DFT results

Crystal; Symmetry; Functional; Result; measured
CoO2; I41/amd; r2SCAN+U; "largest atomic moment 1.01 μB; magnetisation 0.00 T; lead of parallel spins over the best other order -7 meV per magnetic atom"; -
rutile HfO2; P42/mnm; DFT-r2SCAN; volume 12.6 Å³/atom; HfO2 (P21/c): volume = 11.53 Å³/atom (diffraction)
Ca2Mn2PdAs3; P63/mmc, #194; DFT-r2SCAN; calculated band gap 0.00 eV; -
Co2GeSi2; P-3m1, #164; DFT-r2SCAN; volume 12.2 Å³/atom; -
Na2LiPO4; Pc, #7; DFT-r2SCAN; electronic permittivity by r2SCAN 2.27; -
Hf2S; P63/mmc, #194; r2SCAN+D4; magnetic moment 0.00 μB/atom; -
CoF3; C2/c, #15; DFT-HSE06; "calculated least direct gap 4.13 eV; density 3.70 g/cm³"; CoF3 (hexagonal, R-3c): density = 3.88 g/cm³
Lu2NiGe6; Amm2; DFT-r2SCAN; formation energy -0.47 eV/atom; -